Crystal & Space group & System & measured & Theory & Result \\
\hline
RhCu & Amm2, #38 & - & - & SevenNet-l3i5 (machine-learned potential) & lowest optical phonon at the zone centre (negative if imaginary) 92.41 cm⁻¹ \\
Ba2TaSnO6 & P4/mmm, #123 & -0.75% [110] uniaxial strain & - & DFT-HSE06 & lowest optical phonon at the zone centre (negative if imaginary) 77.13 cm⁻¹ \\
BaSe & R3m, #160 & - & - & DFT-r2SCAN & lowest optical phonon at the zone centre (negative if imaginary) 65.43 cm⁻¹; mean lattice thermal conductivity at 300 K 3.540 W/(m K); lattice thermal conductivity across the c axis at 300 K 3.608 W/(m K); lattice thermal conductivity along the c axis at 300 K 3.405 W/(m K); mean lattice thermal conductivity at 300 K with a single isotope of each element 3.592 W/(m K) \\
MgHg4Se2Te3 & I-4m2, #119 & - & - & SevenNet-0 (machine-learned potential) & lowest optical phonon at the zone centre (negative if imaginary) 13.47 cm⁻¹ \\
K3Ta2BiO9 & P-3m1, #164 & - & - & WC & lowest optical phonon at the zone centre (negative if imaginary) 110.8 cm⁻¹ \\
Sr2V2O7 & C2/m, #12 & - & - & DFT-r2SCAN & lowest optical phonon at the zone centre (negative if imaginary) 64.02 cm⁻¹; mean lattice thermal conductivity at 300 K 2.151 W/(m K); mean lattice thermal conductivity at 300 K with a single isotope of each element 2.153 W/(m K) \\
AuNiP & P4/nmm, #129 & - & - & DFT-PBEsol & lowest optical phonon at the zone centre (negative if imaginary) 40.10 cm⁻¹ \\
β-ZrSi & - & +3% biaxial strain parallel to (010) & - & MACE-MPA-0 (machine-learned potential) & lowest optical phonon at the zone centre (negative if imaginary) 114.2 cm⁻¹ \\
Zr2Se & P63/mmc & - & - & DFT-HSE06 & lowest optical phonon at the zone centre (negative if imaginary) 85.75 cm⁻¹ \\
BaPb2Te3 & P-3m1, #164 & - & - & PET-OMAD-S (machine-learned potential) & lowest optical phonon at the zone centre (negative if imaginary) 42.09 cm⁻¹ \\
TaNO & I41md, #109 & -1.5% biaxial strain parallel to (001) & - & DFT-r2SCAN & lowest optical phonon at the zone centre (negative if imaginary) 111.2 cm⁻¹ \\
HfMoGe4 & C2/m, #12 & fixed NbMoGe4 cell & - & DFT-PBEsol & lowest optical phonon at the zone centre (negative if imaginary) 137.1 cm⁻¹ \\
Sc2HfPt3 & Immm & - & - & DFT-HSE06 & lowest optical phonon at the zone centre (negative if imaginary) 65.80 cm⁻¹ \\
Al4P2AsSb & Amm2, #38 & - & - & PET-OMat-S+D3(BJ) (machine-learned potential) & lowest optical phonon at the zone centre (negative if imaginary) 46.05 cm⁻¹; mean lattice thermal conductivity at 300 K 28.04 W/(m K); mean lattice thermal conductivity at 300 K with a single isotope of each element 28.42 W/(m K) \\
rutile GeO2 & P42/mnm & -1% uniaxial strain along [110] & unstrained GeO2 (P42/mnm): electronic permittivity = 4.1 (in the basal plane); unstrained GeO2 (tetragonal, rutile, P42/mnm): refractive index = 2.05 & DFT (LDA) & lowest optical phonon at the zone centre (negative if imaginary) 147.7 cm⁻¹; mean electronic relative permittivity 4.300; long-wavelength refractive index (mean over directions) 2.074 \\
TiIr & Cmmm, #65 & +0.75% biaxial strain parallel to (001) & - & GAM & lowest optical phonon at the zone centre (negative if imaginary) 90.92 cm⁻¹ \\